First-principles data

Calculations on α-MnS [#225] with LDA (remark: not the ground state) yield a volume per atom of 13.8 A^3/atom. Experimentally, MnS (Fm-3m) has a volume of 17.82 Å³/atom (diffraction). With PBEsol, we obtain for BiAsPI [#156] a volume per atom of 26.2 A^3/atom. Calculations on ordered Mg$_{0.5}$Zn$_{0.5}$O [#115] with PBE yield a volume per atom of 12.3 A^3/atom. With MACE-MPA-0 (machine-learned potential), we obtain for orthorhombic AuCuMg₂Si₂ [F222] a volume per atom of 16.8 A^3/atom. With PET-MAD-S 1.6 (machine-learned potential), we obtain for HfZrGe2O8 [I-4] (+1% uniaxial strain along [110]) a volume per atom of 10.4 A^3/atom. With PBE+U, we obtain for LiLaMn$_2$F$_8$ [#97] a volume per atom of 13.4 A^3/atom. Calculations on ZrSi [#225] with rVV10 yield a volume per atom of 20.0 A^3/atom. Experimentally, ZrSi (Cmcm) has a volume of 17.49 Å³/atom (diffraction). Calculations on MnCoPtNi$_5$ [#47] (ε$_{biax}$ = -1% in the (001) plane) with PET-OMat-S (machine-learned potential) yield a volume per atom of 11.6 A^3/atom.